Formula	Space group	Case	Method	Remark	Result	expt.
bcc W(110) / FeB-type TiSi(010) junction	-	from bottom to top, interface supercell of 9:2 surface cells, strain no more than 2.5%, close-packed rows 4° off those of the crystal before	r²SCAN + Landauer transport	this method missed its lab check on sharp joins of pure metals; an idealized interface; it has moments that may be an artifact	Sharvin-corrected specific resistance 5.41 fΩ m²; average reflection probability R for electrons incident from the lower W side 84.3 %; mean electron reflection probability for incidence from the upper TiSi 51.5 %; specific Landauer conductance (per unit area) 0.1255 ×10¹⁵ S/m²	-
iridium monosilicide (IrSi)	Pnma	(101) surface, outer planes as cut: Si/Si/Si/Si at depths of 0.0/0.5/1.5/2.1 Å, axes: 5.6 × 3.3 × 6.3 Å	r²SCAN+rVV10//rev-vdW-DF2	not checked against measurements; the surface reconstructs far from this termination	WF 4.79 eV	IrSi (Pnma): work function = 5.08 eV (photoemission in UHV)
a-Si$_{3}$N$_{4}$ with 4.3 NH$_{2}$ sites and 4.3 NH sites per nm² of surface	-	surface Si atom (bonded to 3 N, and to O of the adsorbate; 1.4 Å below the adsorbate-free surface's top heavy atom) beside intact adsorbed RuO4, θ = 0.86 nm⁻²	r²SCAN on r²SCAN+rVV10 geometries	one small patch, and a learned potential made the glass; the surface is metastable, as it has a lower form; a bond of the surface opens	Bader charge on Si in the ground state 3.10 e; Si Bader charge (core-hole state, incl. hole charge) 3.11 e	-
2×1-reconstructed Si(100) with both atoms of each dimer terminated by one H apiece	-	reaction Si-H* + MoO2Cl2 → Si-MoO2Cl* + HCl at a full inhibitor layer of butylphosphonic acid (bound by BuPO3H2 + H* → PC4H10O3* + H2; 5.1 per nm²), 1.18 nm² surface unit cell, gas-phase pressure of 10 Pa	transition-state theory on HSE06-D3(BJ)//r²SCAN+rVV10	not checked against measurements; from a constrained structure, not a true saddle; other bonds change too; the final products' energy is unknown; with estimated vibrations	log10 of the net rate per site in s⁻¹ at 250 °C, ignoring competing reactions -37.9; log10 of the net rate per site in s⁻¹ at 400 °C, ignoring competing reactions -29.4; log10 of the net rate per site in s⁻¹ at 550 °C, ignoring competing reactions -23.9	-
H_i near the interface of Si$_{0.75}$Ge$_{0.25}$ pseudomorphically grown on Si(001)	-	d = 8.3 Å from interface 1 into Si$_{0.75}$Ge$_{0.25}$, q = +1: 2 Si neighbours, q = -1: 1 Si neighbours	HSE06	one site in one model	net spin moment, q = +1 0.00 Bohr magnetons; closest-neighbor bond length of the H atom, to Si, charge state +1 1.591 Å; q$_{IAO}$(H), charge state +1 -0.13 e	-
H-covered 4H-SiC(000$\bar{1}$) with bilayer steps, apart from the reacting sites	-	reaction CH3* + H* → CH4(g) (recombinative desorption) at two neighbouring atoms of a step's edge (Si-CH3 and Si-H), 2.62 nm² simulation cell	transition-state theory on ωB97M-V//r²SCAN+rVV10 with a CCSD(T) cluster correction	r2SCAN+rVV10 missed its lab check on barriers; a spin crossing wasn't calculated; a state with two lone dangling bonds may have a lower, spin-polarized form	log10 of the rate constant in s⁻¹ at 1100 °C -0.4; log10 of the rate constant in s⁻¹ at 1350 °C 1.7; log10 of the rate constant in s⁻¹ at 1600 °C 3.3	-
P21/c monoclinic phase of HfO$_{2}$ with N dopants at 3.12% of anion sites and charge-neutralizing O vacancies at 1.56% of sites	-	Hf$_{32}$O$_{61}$N$_{2}$ supercell, zero stress	r2SCAN	not checked against measurements	tr(ε$_{∞}$)/3 4.62	-
Sc-doped wurtzite GaN with Sc on 8.33% of cation sites	-	(0001) thin film, +3% epitaxial strain, one Ga$_{44}$Sc$_{4}$N$_{48}$ SQS supercell, lowest unconstrained path found for ferroelectric switching of 48 f.u.	PBEsol	not checked against measurements	ΔE$_{sw}$ (switching barrier) 89.0 meV per formula unit	-
amorphous In-Ga-Zn oxide (In:Ga:Zn = 2:1:2)	-	O atom (bonded to 2 In and 1 Zn at 2.00 to 2.10 Å), defect-free, quenched sample 1	LAK on r²SCAN geometries	such values missed their lab check; a learned potential made the glass	NQCC C_Q for ¹⁷O -2.90 MHz	-
OH-terminated a-MoO$_{3}$ (4.1 OH/nm²) as a model for molybdenum native oxide	-	reaction Ru(C6H6)(chd) → C12H13Ru* + H* (by C-H scission; Ru(C6H6)(chd) = (benzene)(1,3-cyclohexadiene)ruthenium), 1.46 nm² periodic slab model	optB88-vdW//r²SCAN+rVV10	not checked against measurements; one patch of a glass that a learned potential made	reaction energy to the adsorbed products, relative to the separated reactants -1.17 eV	-
isolated slab with 6 metal-atom layers built from bulk ferroelectric Pca21 ZrO$_{2}$ in the (100) orientation	-	polar c axis, coverage of 2 NH$_{3}$ per 26 Å² on each face	r²SCAN+rVV10	not checked against measurements	γ$_{surf}$ (mean of both faces, relative to the crystal and free NH3 at 0 K) 0.52 J/m^2; excess energy over the bulk monoclinic (P21/c) polymorph and free NH$_{3}$ molecules at 0 K 174.7 meV per cation; relative energy of the parent bulk polymorph, referenced to bulk monoclinic P21/c 34.8 meV per cation; [E(slab + n NH$_{3}$) − E(bare slab) − n E(NH$_{3}$)]/n -0.999 eV	-
decomposition of adsorbed SiBr$_{3}$I to adsorbed SiBr$_{3}$ and adsorbed I on the silicon-terminated (10$\bar{1}$1) face of hexagonal MoSi$_{2}$	-	-	harmonic transition-state theory on RPBE//rev-vdW-DF2	the surface itself rearranges; the reactant is unbound in this method, so this means little	lg(k$_{fwd}$/s⁻¹) at 200 °C 7.9; lg(k$_{fwd}$/s⁻¹) at 300 °C 8.7; lg(k$_{fwd}$/s⁻¹) at 400 °C 9.3	-
gaseous Zr(N(CH3)2)3(OSiH3)	-	-	ωB97X-D3(BJ)	-	μ 1.87 D	-
aqueous conversion of [Hf(C2F3O2)(OH)3(H2O)2] (distorted octahedral, singlet, ligand bound by 1 carboxyl O) to [Hf(C2F3O2)(OH)3(H2O)3] (capped octahedral, singlet, ligand bound by 1 carboxyl O)	-	balanced by liquid water; ligand, in any protonation state: trifluoroacetate	PBE0-D3(BJ)/SMD//B3LYP-D4 with no outer waters	not checked against measurements	ΔG° at 25 °C 29.7 kJ mol⁻¹	-
gas-phase silylation Cu(Me-amd) + SiH4 → Cu(SiH3) + HMe-amd	-	HMe-amd: N,N'-dimethylacetamidine, Me-amd: N,N'-dimethylacetamidinate	PW6B95-D3(BJ)//ωB97X-D3(BJ)	not checked against measurements	enthalpic barrier at 298 K from infinitely separated reactants along the singlet reaction path -15.5 kJ mol⁻¹	-
amorphous SiO2 with 4.1 OH per nm²	-	reaction O-[C4H12NSi]* + MoCl5 → O-MoCl4* + [C4H12NSi]Cl at a full inhibitor layer of bis(dimethylamino)dimethylsilane (bound by SiMe2(NMe2)2 + H* → SiC4H12N* + C2H7N; 2.1 per nm²), 1.45 nm² cell, gas at 10 Pa	transition-state theory on r²SCAN+rVV10	not checked against measurements; one patch of a glass that a learned potential made; the slab has a lower form; with estimated vibrations	log10 of the net rate per site in s⁻¹ at 250 °C, ignoring competing reactions -16.2; log10 of the net rate per site in s⁻¹ at 400 °C, ignoring competing reactions -12.9; log10 of the net rate per site in s⁻¹ at 550 °C, ignoring competing reactions -10.7	-
adsorbate-free (111) surface of CoSi$_{2}$ with Si/Co/Si as its top three atomic layers	-	Al atom (in CH3Al; bonded to C, and to 3 Si and 3 Co of the surface) of reacted AlHMe2 (split into CH3Al (on Co and Si), H (on Co and Si) and CH3 (on Si)), θ = 0.91 nm⁻²	r²SCAN on r²SCAN+rVV10 geometries	other products may be lower	Bader charge on Al in the ground state 2.07 e; Al Bader charge (core-hole state, incl. hole charge) 0.86 e; ΔN$_{Bader}$ of the adsorbate (core-hole state minus ground state, overestimates charge transfer) 2.05	-
AlMe3 adsorbed on bare amorphous Al2O3	-	intact molecule, surface coverage 0.90 nm^-2	r²SCAN+rVV10	not checked against measurements; one small patch, and a learned potential made the glass; at best metastable, as a reacted form is lower in r2SCAN+rVV10	E(adsorbate/surface) − E(surface) − ½E(Al2Me6) -2.05 eV	-
amorphous In-Ga-Zn oxide (In:Ga:Zn = 5:1:6)	-	Zn atom (with a share of the trapped electrons; neighbours O at 1.91, 2.00 and 2.04 Å; nearest metal In at 2.65 Å; 2.9 Å from the defect) at interstitial H (charge -1; as a hydroxyl; nearest metals Zn at 2.5 Å, In at 2.6 Å, In at 2.6 Å, Ga at 2.7 Å and Zn at 2.9 Å)	HSE06 on r²SCAN geometries	such values missed their lab check; a learned potential made the glass; it may ionize in a larger cell; metals trap two of the electrons, and in HSE06 such forms are almost never as stable as charge +1	⁶⁷Zn quadrupole coupling C_Q (eQV_zz/h) -17.4 MHz; asymmetry parameter η of the electric field gradient tensor 0.34	-
B2 IrAl	Pm-3m	-	rev-vdW-DF2	-	minimum Al-Al distance 3.006 Å; closest Al-Ir contact 2.604 Å; minimum Ir-Ir distance 3.006 Å	-
clean ruthenium (0001) surface	-	tetrakis(dimethylamido)hafnium adsorbed on a full inhibitor layer of 3-hexyne (bound by hexyne → C6H9* + ½ H2; 3.2 per nm²), less one molecule per cell,, 1.57 nm² periodic slab model	r²SCAN+rVV10	a better pose may have been missed	nearest-neighbour distance from the molecule's Hf to inhibitor H 3.13 Å; z(Hf, precursor) − z(top heavy atom, undisturbed layer) 3.4 Å; net Bader charge on the adsorbed molecule 0.02 e	-
amorphous InGaO_x (In/Ga = 3/1)	-	O atom (of a hydroxyl; neighbours Ga at 1.93 Å (which has 4 O), In at 2.23 Å (6 O); H at 0.980 Å; 0.98 Å from the defect) at interstitial H (charge +1; as a hydroxyl; nearest metals Ga at 2.5 Å, In at 2.7 Å, Ga at 2.9 Å, Ga at 3.2 Å and In at 3.2 Å)	r²SCAN with half a core hole	such values missed their lab check; a learned potential made the glass	O K-edge XANES onset shift (same atom, with defect minus without) 2.24 eV; change in oxygen K-edge X-ray absorption centroid energy from that of the same atom without the defect 1.35 eV	-
gaseous Ni(N2)	-	name: (dinitrogen)nickel	PBE0-D3(BJ)//ωB97X-D3(BJ)	not checked against measurements	vertical ionization potential 7.05 eV; adiabatic IP 6.88 eV	-
Cu on the Al sublattice at the Σ3 (112)[1$\bar{1}$0] symmetric tilt GB of Cu3Au-structured Al$_{3}$Sc	-	solute coverage of one atom per 1.64 nm²	RPBE	not checked against measurements; the cut leaves faces that lie above the crystal's plain ones	change in ideal work of separation per segregant atom, Rice-Wang thermodynamic model, segregant remaining at its as-fractured site (negative if embrittling) 0.34 eV	-